Computed values

Calculations on C6H2I4 (space group P21/c, no. 14) with r²SCAN+D3(BJ) yield an electron effective mass of 1.16 m0.
Calculations on Sc2Te3 (space group R-3c, no. 167) with DFT-LDA (remark: doubtful: it includes the strain energy of another functional's geometry) yield an E_form of -1.18 eV/atom.
Calculations on Ca3CoO6 (space group Fm-3m, no. 225) with GGA-PBEsol yield a reflectance at 589 nm of 10.36 %, a refractive index at a wavelength of 589 nm of 1.933, an optical constant k at λ = 589 nm of 0.151, a refractive index at a wavelength of 193 nm of 1.988 and an optical constant k at λ = 193 nm of 1.378.
Calculations on LiO (space group F-43m, no. 216) with r²SCAN yield a calculated energy band gap of 0.00 eV. In experiments on LiO (P63/mmc), the optical gap is 3.0 eV (powder, 295 K, UV/Vis diffuse reflectance).
Calculations on TaCo2 (space group I4/mmm, no. 139) with PET-OMat-S (machine-learned potential) yield an E_form of -0.10 eV/atom.
With PET-OMAD-S (machine-learned potential), we obtain for HgCd2Te3 (space group Imm2, no. 44) an average volume per atom of 34.4 Å3/atom.
With EAM (force field), we obtain for Au7Pb (space group Fm-3m, no. 225) a lowest ω_opt(Γ) (< 0 if imaginary) of 21.74 cm⁻¹.
Calculations on Cu8Ge (space group I4/mmm) (-0.5% biaxial strain in the (001) plane) with PET-MAD-S 1.6 (machine-learned potential) yield an average volume per atom of 11.8 Å3/atom.
Calculations on CeIrGa3 (space group I4mm, no. 107) with SevenNet-0 (machine-learned potential) (remark: doubtful: it relaxed to a cell whose proportions differ from the given one's by over 8%) yield a K0 of 93 GPa.
With mBJ, we obtain for Mg6SSeTe4 (space group P3m1, no. 156) (shear strain of +3.38% between the [0001] and [11-20] directions) a directional harmonic mean hole mass ⟨1/mh*⟩⁻¹ of 0.725 m0.
With r²SCAN, we obtain for NiZn2Cu5 (space group Pmmm, no. 47) an a-axis lattice constant of 2.563 angstrom, a unit-cell parameter b of 5.073 angstrom, a c lattice constant of 7.253 angstrom, a mass per unit volume of 8.931 g/cm³ and an avg. NN distance rNN of 2.525 angstrom.
Calculations on RuIrNi2Al4 (space group Pmm2, no. 25) ((001)-plane biaxial strain: +0.75%) with GGA-PBEsol yield an average volume per atom of 12.7 Å3/atom.
Calculations on stannite Cu2HgGeS4 (space group I-42m, no. 121) (+1% [100] uniaxial strain) with HSE yield a calculated energy band gap of 1.15 eV. Experimentally, unstrained Cu2HgGeS4 (high-temperature orthorhombic, Pmn21) has a band gap of 1.6 eV.
Calculations on Ba3Ga2Ge2 (space group Immm, no. 71) with HSE yield a lowest ω_opt(Γ) (< 0 if imaginary) of 52.47 cm⁻¹.
With WC, we obtain for AuScTe2 (space group I-42d, no. 122) a calculated minimum direct band gap of 1.282 eV.
Calculations on TiNi5 (space group C2/m, no. 12) with r²SCAN+rVV10 yield an E_form of -0.25 eV/atom.
Calculations on Mg2Sn4Se5Te (space group P3m1, no. 156) with r²SCAN (remark: doubtful: the gap is so narrow that the bands may be crossed or inverted) yield a calculated energy band gap of 0.07 eV.
Calculations on V3RhGaTe8 (space group R3m, no. 160) with GGA-PBEsol yield an average volume per atom of 23.7 Å3/atom.
With PET-MAD-S 1.6 (machine-learned potential), we obtain for Cu3SbS4 (space group P-43m) (remark: without LO-TO splitting) a maximum zone-center phonon frequency (no LO-TO splitting) of 337 cm⁻¹. When Cu3SbS4 (I-42m) is measured, the highest zone-centre phonon is 340 cm⁻¹ (nanostructure, micro-Raman).
Calculations on HfTaS2Se2 (space group P-3m1, no. 164) with r²SCAN+rVV10 yield a c33 of 42.07 GPa, a c44 of 12.63 GPa and a Hill-averaged Poisson ratio of 0.215.
With rVV10, we obtain for C3H5NTe2 (space group P-1, no. 2) a lowest ω_opt(Γ) (< 0 if imaginary) of 32.19 cm⁻¹.
Calculations on NaTiSe4 (space group P21/c, no. 14) with TASK yield a calculated minimum direct band gap of 1.352 eV.
Calculations on Ca5TaSb3O15 (space group P3m1, no. 156) with GGA-PBEsol yield an E_form of -2.39 eV/atom.
Calculations on CrPt3 (space group I4/mmm) (spins alternating (100) planes) with MVS yield a calculated energy band gap of 0.00 eV.